Calculated properties

[PET-MAD-S 1.6 (machine-learned potential)] cubic CdNaRb2F6 (No. 225): V/N = 16 Å³/atom
[r²SCAN+D3(BJ)] orthorhombic CuSrO2: V/N = 14 Å³/atom
[PET-OMat-S+D3(BJ) (machine-learned potential)] triclinic ordered AlSI0.25Cl0.25Br0.5 (No. 1): V/N = 26 Å³/atom
[DFT-PBEsol] hexagonal Zr3Ag (No. 187): V/N = 21 Å³/atom [experiment: Zr3Ag (P4/mmm): volume 20.78 Å³/atom (diffraction)]
[PET-OMAD-S (machine-learned potential)] orthorhombic AlGa2In3As6 (No. 21): V/N = 25 Å³/atom
[DFT-PBEsol] ceria (CeO2) (No. 225), -1% (001) biaxial strain: V/N = 13 Å³/atom [experiment: unstrained CeO2 (Fm-3m): volume 13.19 Å³/atom (295 K, diffraction)]
[HISS+SOC] rhombohedral ordered GaP0.8Sb0.2 (No. 160): V/N = 22 Å³/atom
[DFT-PBEsol] rhombohedral ordered SnGe1.5Si0.5N4 (No. 160), [0001] axis strained uniaxially by -0.75%: V/N = 11 Å³/atom
[DFT-r2SCAN] rhombohedral ordered Sn0.25Ge0.75S0.5Se0.5 (No. 160), -1% (0001) biaxial strain (remark: doubtful: it relaxed to a cell whose proportions differ from the given one's by over 8%): V/N = 24 Å³/atom
[DFT-PBEsol] TiMnIr8 (P4/m): V/N = 14 Å³/atom
[MS2] orthorhombic Ga2Ru (No. 70), at 4.5 GPa: V/N = 13 Å³/atom
[DFT-PBEsol] monoclinic CdCu2GeS2Se2 (No. 5): V/N = 21 Å³/atom